Computed values

niobium gallium carbide MAX phase (P63/mmc); HISS; density of states within about 0.2 eV of the Fermi energy 0.325 states/eV per atom
CaInN (P4/nmm); r²SCAN; volume 18.3 Å³/atom
TaAu (P4/nmm), +2.4% uniaxial strain along [100], other dimensions held; r²SCAN; lowest zone-center optical phonon frequency (negative if imaginary) 36.49 cm-1
BaZn2InSn (I-4m2); PBEsol (remark: without LO-TO splitting); maximum zone-center phonon frequency (no LO-TO splitting) 192 cm-1
In4AlP3Sb2 (Imm2), at 4 GPa; PBEsol; lowest zone-center optical phonon frequency (negative if imaginary) 18.89 cm-1
VTa3 (P4/mmm); MACE-MPA-0 (machine-learned potential); heat of formation 0.04 eV per atom
LaZrCo2Ge2 (P-3m1); r2SCAN-L; density of states within about 0.2 eV of the Fermi energy 0.630 states/eV per atom
WAl (I41/amd); MS1; computed band gap 0.00 eV
TaAs2 (P6422); r²SCAN; volume 16.7 Å³/atom
TiGaSi (Cmcm); PET-OMat-S (machine-learned potential); volume 15.2 Å³/atom
TaVSn2 (I4mm); r2SCAN+rVV10+SOC; density of states within about 0.2 eV of the Fermi energy 0.781 states/eV per atom; average vF 3.105 10⁵ m/s
MgCd2Zn3Se6 (Pmm2); PBEsol; isotropic aggregate VS 1.994 km/s; ΘD (elastic) 228.6 K
ZnY2GeO6 (R-3); HSE06 (remark: without LO-TO splitting); maximum zone-center phonon frequency (no LO-TO splitting) 726 cm-1
Ag10InSn (C2/m), -3% biaxial strain in the (001) plane; r²SCAN; longest Sn bond length in the first coordination shell 2.985 angstrom; strain along the (001) plane normal 4.982 %
MnIr3 (Pm-3m); LDA (remark: without LO-TO splitting); maximum zone-center phonon frequency (no LO-TO splitting) 192 cm-1
Sc2PBi (P63/mmc), (11-20)-plane biaxial strain: +1.5%; PBEsol; lowest zone-center optical phonon frequency (negative if imaginary) 46.04 cm-1
MgAg2GeO4 (I-4); HISS; computed minimum direct band gap 3.095 eV
silicon diselenide (SiSe2) (Pa-3); r2SCAN+D3(BJ); heat of formation -0.01 eV per atom; vs measured: SiSe2 (Ibam): formation enthalpy = -180 kJ/mol (298 K, thermochemical tables)
scandium vanadate (ScVO4) (P2/c); r2SCANh; computed minimum direct band gap 3.242 eV; vs measured: ScVO4 (I41/amd): optical gap = 3.49 eV (77 K, lowest band of the luminescence excitation spectrum)
La2InCd (P4/mmm); r²SCAN; heat of formation -0.51 eV per atom
SnPbSeTe (Pmm2); SevenNet-l3i5 (machine-learned potential) (remark: without LO-TO splitting); maximum zone-center phonon frequency (no LO-TO splitting) 118 cm-1
MnAu3S4 (I-42m); LDA; density of states within about 0.4 eV of the Fermi energy 0.567 states/eV per atom; DOS spin polarization near EF 28.58 %; highest spin magnetic moment among all atomic sites 1.783 μB
Al6NP5 (P3m1); PET-MAD-S 1.6 (machine-learned potential); bulk modulus K 91 GPa
InGaNAs (R3m); MACE-MPA-0 (machine-learned potential) (remark: without LO-TO splitting); maximum zone-center phonon frequency (no LO-TO splitting) 472 cm-1
GaAl3N3As (P3m1), (0001)-plane biaxial strain: -2.4%; PBEsol (remark: without LO-TO splitting); maximum zone-center phonon frequency (no LO-TO splitting) 708 cm-1
MoNi6Zn (P4/mmm); r²SCAN (remark: without LO-TO splitting); maximum zone-center phonon frequency (no LO-TO splitting) 287 cm-1
LiNbO3-type zinc metagermanate (R3c); r²SCAN (remark: without LO-TO splitting); maximum zone-center phonon frequency (no LO-TO splitting) 751 cm-1
MgLa2 (Cmcm); optB86b-vdW (remark: doubtful: it includes the strain energy of another functional's geometry); heat of formation -0.05 eV per atom
Zn2SSe (I-42d); r²SCAN; static dielectric constant κ 9.0
Zr3Nb2MoN6 (P3m1); HSE06; heat of formation -1.27 eV per atom
In3Ga2P2Sb3 (R3m), -0.5% uniaxial strain parallel to [0001]; PBEsol; energy difference ΔE with respect to the unstrained lattice 0.203 meV/atom; stress along the uniaxial loading direction (positive for tension) -0.455 GPa
BaZnSn (P63/mmc); PET-OMAD-S (machine-learned potential); volume 30.5 Å³/atom; vs measured: volume = 31.37 Å³/atom (diffraction)